K2BaPu3O12 (P-1); DFT-r2SCAN; mean atomic volume 17.5 Å^3/atom
NaTlRuBr6 (No. 5); r²SCAN+rVV10; mean atomic volume 31.6 Å^3/atom
CaRuIn5 (P4/mmm); DFT-r2SCAN; mean atomic volume 23.3 Å^3/atom
La2YGaC (No. 123); DFT-r2SCAN; mean atomic volume 26.4 Å^3/atom
K2TlF5 (Pnma); DFT-r2SCAN; mean atomic volume 15.7 Å^3/atom
CaMg5Se6 (No. 12); DFT-r2SCAN; mean atomic volume 21.4 Å^3/atom
FrInPb (No. 129); DFT-r2SCAN; mean atomic volume 41.6 Å^3/atom
Ag4CoF7 (P-1); r²SCAN+U; mean atomic volume 13.8 Å^3/atom
Na2SrOsO5 (No. 71); DFT-r2SCAN; mean atomic volume 13.2 Å^3/atom
SrCa2LaAu4 (No. 166); DFT-r2SCAN; mean atomic volume 25.4 Å^3/atom
TaNi2Te2Se (No. 11); r²SCAN+rVV10; mean atomic volume 22.1 Å^3/atom
Lu5GaS9 (P-1); DFT-r2SCAN; mean atomic volume 23.9 Å^3/atom [lab value: volume 23.80 Å³/atom (293 K, diffraction)]
Hf3Rh4Ge2Si2 (No. 71); DFT-r2SCAN; mean atomic volume 15.7 Å^3/atom
NpRh2Si2 (No. 139); DFT-r2SCAN; mean atomic volume 16.6 Å^3/atom
ordered Mg2.5Zn0.5Pd (No. 55); DFT-r2SCAN; mean atomic volume 17.3 Å^3/atom
LiLaPd2Ge2 (No. 164); DFT-r2SCAN; mean atomic volume 18.7 Å^3/atom
MgAg2Zn2 (No. 127); DFT-r2SCAN; mean atomic volume 16.7 Å^3/atom
FrLiCdPo2 (No. 119); r²SCAN+rVV10; mean atomic volume 36.2 Å^3/atom
HfZrCu2Ga2 (P-6m2); DFT-r2SCAN; mean atomic volume 16.3 Å^3/atom
BaFe2Se3 (No. 26); r²SCAN+rVV10; mean atomic volume 24.7 Å^3/atom [lab value: BaFe2Se3 (Pnma): volume 25.21 Å³/atom (300 K, diffraction)]
CrIrPt (No. 107); DFT-r2SCAN; mean atomic volume 14.1 Å^3/atom
BaPd2SnS4 (C2); DFT-r2SCAN; mean atomic volume 23.0 Å^3/atom
Tl3Hg2ZnF9 (No. 164); DFT-r2SCAN; mean atomic volume 16.7 Å^3/atom
CsTlV2Br8 (No. 148); r²SCAN+U+rVV10; mean atomic volume 35.5 Å^3/atom
NbCoB (No. 189); DFT-r2SCAN; mean atomic volume 11.0 Å^3/atom
Ca4SiAs (No. 123); DFT-r2SCAN; mean atomic volume 29.3 Å^3/atom
K2TlNpCl6 (P21/c); r²SCAN+U; mean atomic volume 32.8 Å^3/atom
SrAmTiO4 (I4mm); r²SCAN+U; mean atomic volume 13.5 Å^3/atom
MgSb3 (Pmm2); r²SCAN+rVV10; mean atomic volume 28.1 Å^3/atom
Ba3Ge2Bi3 (No. 12); r²SCAN+rVV10; mean atomic volume 35.1 Å^3/atom
TlBa2Nb3O10 (P4/mmm); DFT-r2SCAN; mean atomic volume 15.3 Å^3/atom
Y6SiSe5 (No. 12); DFT-r2SCAN; mean atomic volume 24.2 Å^3/atom